Calculated properties

compound & symmetry & system & theory & remark & result & measured \\
\hline
Mg$_2$Cd$_3$Se$_3$Te$_2$ & Cm, No. 8 & neutral Cd-on-Te antisite defect (Cd$_{Te}$) (next to 1 Cd and 3 Mg), supercell of 30 atoms & HSE & doubtful: a hybrid seldom loses a moment, so this one has probably kept a false state from its start & theoretical largest gap near E$_F$ 0.705 eV; theoretical HOMO-LUMO gap 0.214 eV; net magnetic moment of the simulation cell (spin only) 0.000 μB; largest atomic spin magnetic moment 0.046 μB & - \\
Cs$_2$GeCl$_5$Br & I4mm, No. 107 & I-for-Br substitution (I$_{Br}$), 1 of 4 replaced & PBEsol+D3(BJ) & - & theoretical largest gap near E$_F$ 2.692 eV; theoretical HOMO-LUMO gap 1.489 eV & - \\
orthorhombic copper germanate & Pmma, No. 51 & P-for-O substitution (P$_{O}$) (3-fold site), 1 of 24 replaced & HSE06+D3(BJ) & not the ground state; doubtful & theoretical largest gap near E$_F$ 1.319 eV; theoretical HOMO-LUMO gap 1.319 eV; net magnetic moment of the simulation cell (spin only) 5 μB & undoped CuGeO3 (orthorhombic chain germanate, Pmma): band gap = 3.5 eV (optical absorption) \\
indium gallium aluminum arsenide (In$_3$GaAl$_2$As$_6$) & Cm, No. 8 & - & HISS & - & theoretical largest gap near E$_F$ 1.490 eV; theoretical HOMO-LUMO gap 1.490 eV & - \\
Cd3Hg2Te5 & Cm & neutral Hg vacancy (site 1 of 2), 30-atom cell & r2SCAN+D4 & - & theoretical largest gap near E$_F$ 0.718 eV; theoretical HOMO-LUMO gap 0.000 eV & - \\
germanium telluride & - & 2D sheet & HSE & - & theoretical largest gap near E$_F$ 2.405 eV; theoretical HOMO-LUMO gap 2.405 eV & - \\
Tl$_3$OAt & P6$_3$/mmc, No. 194 & neutral native At interstitial (At$_{i}$), supercell of 30 atoms & DD-r2SCANH & doubtful & theoretical largest gap near E$_F$ 0.971 eV & - \\
WMoS$_3$Te & R3m, No. 160 & Sb-for-Te substitution (Sb$_{Te}$), 1 of 4 replaced & HSE06+D3(BJ) & - & theoretical largest gap near E$_F$ 0.418 eV; theoretical HOMO-LUMO gap 0.000 eV & - \\
BaSe2S & P-421m & Ca substituting for Ba, 1 in 8 & B1WC & - & theoretical largest gap near E$_F$ 2.057 eV; theoretical HOMO-LUMO gap 2.057 eV & - \\
GaAl3B4N8 & Cm & O substituting for N (site 3 of 8), 1 in 16 & AK13 & doubtful: the cells may differ in a second way, such as a distortion that only some of them made, so their differences needn't come from the stated change & theoretical largest gap near E$_F$ 2.933 eV & - \\
PbFCl-type BaFI & - & O-for-F substitution (O$_{F}$), 1 of 8 replaced & PBEsol+D3(BJ) & - & theoretical largest gap near E$_F$ 3.935 eV; theoretical HOMO-LUMO gap 0.000 eV & - \\
SrMg2H6 & P-31m & Ca substituting for Mg, 1 in 6 & CAM-B3LYP & - & theoretical largest gap near E$_F$ 7.087 eV; theoretical HOMO-LUMO gap 7.087 eV & - \\
Ag$_2$CuAsO$_4$ & P1, No. 1 & - & HSE & - & theoretical largest gap near E$_F$ 1.144 eV; theoretical HOMO-LUMO gap 1.144 eV & - \\
gold gallium telluride (AuGaTe$_2$) & I-42d, No. 122 & neutral O in an interstitial position (O$_{i}$), supercell of 32 atoms & HSE & - & theoretical largest gap near E$_F$ 0.521 eV; theoretical HOMO-LUMO gap 0.521 eV & - \\
Ga$_8$TeSe$_4$S$_3$ & P3m1, No. 156 & - & DD-RSH-CAM & - & theoretical largest gap near E$_F$ 1.396 eV; theoretical HOMO-LUMO gap 1.396 eV & - \\
hafnium vanadium tin sulfide (Hf$_2$VSnS$_8$) & P2/m, No. 10 & neutral Hf vacancy (Vac$_{Hf}$), supercell of 36 atoms & HSE06+D3(BJ) & - & theoretical largest gap near E$_F$ 0.640 eV; theoretical HOMO-LUMO gap 0.363 eV; net magnetic moment of the simulation cell (spin only) 1 μB; largest atomic spin magnetic moment 0.501 μB & - \\
thortveitite-type scandium pyrogermanate & C2/m, No. 12 & B-for-Ge substitution (B$_{Ge}$), 1 of 6 replaced & DSH & doubtful & theoretical largest gap near E$_F$ 4.302 eV & - \\
Al$_5$PSb$_4$ & I-4, No. 82 & neutral Sb-on-P antisite defect (Sb$_{P}$), supercell of 40 atoms & HSE & - & theoretical largest gap near E$_F$ 1.723 eV; theoretical HOMO-LUMO gap 1.723 eV & - \\
In$_3$AlP$_3$As & R3m, No. 160 & neutral P-on-As antisite defect (P$_{As}$) (next to 3 Al and 1 In), supercell of 48 atoms & HSE & - & theoretical largest gap near E$_F$ 1.397 eV; theoretical HOMO-LUMO gap 1.397 eV & - \\
Ga$_8$Te$_2$Se$_5$S & P1, No. 1 & Bi-for-Te substitution (Bi$_{Te}$) (site 2 of 2), 1 of 4 replaced & HSE06+D3(BJ) & - & theoretical largest gap near E$_F$ 0.382 eV; theoretical HOMO-LUMO gap 0.000 eV & - \\
SnSSe & F-43m & Cl substituting for S, 1 in 16 & HSE & - & theoretical largest gap near E$_F$ 1.317 eV; theoretical HOMO-LUMO gap 0.000 eV & SnSSe (alloy, P-3m1): band gap = 1.59 eV (nanostructure, diffuse reflectance) \\
SnGe$_3$O$_8$ & P2/m, No. 10 & Se-for-O substitution (Se$_{O}$) (site 3 of 4), 1 of 32 replaced & HISS & - & theoretical largest gap near E$_F$ 2.975 eV; theoretical HOMO-LUMO gap 2.975 eV & - \\
boron nitride & F-43m, No. 216 & - & GGA-PBEsol & - & theoretical largest gap near E$_F$ 4.295 eV; theoretical HOMO-LUMO gap 4.295 eV & band gap = 6.36 eV (cubic, indirect) \\
KMnF$_2$Cl$_2$ & C2/m, No. 12 & - & HSE & not the ground state & theoretical largest gap near E$_F$ 2.805 eV; theoretical HOMO-LUMO gap 2.805 eV; largest atomic spin magnetic moment 3.413 μB & - \\
6H-silicon carbide & - & Sn-for-C substitution (Sn$_{C}$) (site 3 of 3), 1 of 24 replaced & SCAN+rVV10 & doubtful: the cell, or its vacuum, may be too small for this result & theoretical largest gap near E$_F$ 0.288 eV; theoretical HOMO-LUMO gap 0.000 eV & undoped SiC (6H, P63mc): band gap = 2.86 eV (298 K, indirect) \\
CsZn4P3 & P4/mmm & - & r2SCAN+SOC & - & theoretical largest gap near E$_F$ 0.367 eV; theoretical HOMO-LUMO gap 0.367 eV & - \\
Cd$_2$Zn$_5$S$_5$Te$_2$ & R3m, No. 160 & As-for-S substitution (As$_{S}$) (site 1 of 5), 1 of 15 replaced & SCAN+rVV10 & doubtful & theoretical largest gap near E$_F$ 0.612 eV & - \\
scandium indium gallium nitride (ScInGaN$_3$) & C2/m, No. 12 & Al-for-Ga substitution (Al$_{Ga}$) (site 1 of 2), 1 of 4 replaced & GGA-PBEsol & - & theoretical largest gap near E$_F$ 1.629 eV; theoretical HOMO-LUMO gap 1.629 eV & - \\
CaAl2SiO6 & Cc & Ge substituting for Si, 1 in 4 & r2SCAN0 & - & theoretical largest gap near E$_F$ 7.382 eV; theoretical HOMO-LUMO gap 7.382 eV & - \\
GaAl$_3$P$_2$As$_2$ & R3m, No. 160 & neutral Ga vacancy (V$_{Ga}$), supercell of 32 atoms & HSE & doubtful: the moment doesn't fit the electron count, so bands are partly filled on this k-mesh & theoretical largest gap near E$_F$ 1.115 eV; theoretical HOMO-LUMO gap 0.000 eV; net magnetic moment of the simulation cell (spin only) 1.5 μB; largest atomic spin magnetic moment 0.312 μB & - \\
pyrochlore KNbO3 & - & Rb substituting for K, 1 in 8 & HSE & - & theoretical largest gap near E$_F$ 4.634 eV; theoretical HOMO-LUMO gap 4.634 eV & - \\
Cd$_6$S$_5$Te & Cm, No. 8 & neutral S vacancy (V$_{S}$) (site 5 of 5), supercell of 36 atoms & SCAN0 & - & theoretical largest gap near E$_F$ 2.650 eV; theoretical HOMO-LUMO gap 2.650 eV & - \\